DFT results

Within HSE06, Sr2CaWO6 in Fm-3m is found to have a theoretical E_g (direct) of 4.34 eV, a theoretical E_gap with SO coupling of 4.26 eV and a theoretical lowest direct bandgap including spin-orbit interaction of 4.32 eV. As measured, Sr2CaWO6 (P21/c) has an optical gap of 3.6 eV (at room temperature, from the onset of optical absorption).

LaIrSbO6 in P312 was studied in r2SCAN shifted to the HSE06 gap, where its long-wavelength limit of the optical refractive index n_∞ equals 2.25, its ε_inf equals 5.07, its n(589 nm) equals 2.24, its long-wavelength birefringence equals 0.335, its Δn(589 nm) equals 1.366 and its photon energy at which the direct absorption coefficient reaches 1 μm⁻¹ equals 1.67 eV.

V2IBr5 in P1 was studied in r2SCAN+U+rVV10, where its V-projected spin moment magnitude from a calculation with spin-orbit coupling equals 1.81 μB.

Within r2SCAN+U shifted to the HSE06 gap, MgAlCrO4 spinel in Imma is found to have a refractive index n along [100] at λ = 589 nm of 1.82, a RI at 589 nm (along b) of 1.88 and a n (E ∥ c, λ = 589 nm) of 1.85.

Within r2SCAN, Y4Zr3O12 in P1 is found to have a band gap pressure coefficient of 7.2 meV/GPa, a theoretical band gap volume deformation potential of -1.26 eV, a theoretical direct band gap deformation potential ∂E_g,dir/∂ln V of -2.87 eV and a bulk modulus of 174 GPa.

Within r2SCAN, Sc4CPS2 in P2/m is found to have a volume per atom of 17 Å³/atom.

Zr4CuGa in P4/mcc was studied in r2SCAN, where its free-carrier plasma frequency equals 2.92 eV, its rms Fermi velocity ⟨v_F²⟩^(1/2) equals 2.59 ×10⁵ m/s, its ρλ equals 16.8 ×10⁻¹⁶ Ω m², its minimum plasma frequency equals 2.49 eV, its maximum plasma frequency equals 3.63 eV and its electrical resistivity times electron mean free path (ρ·λ) for transport along the best axis equals 11.7 ×10⁻¹⁶ Ω m².

Within r2SCAN, MnPtGa in P-62m is found to have a number of electrons in occupied 4p states per Ga atom of 2.5 and a barycentre of the filled part of the Ga 4p band referenced to the Fermi energy of -3.92 eV.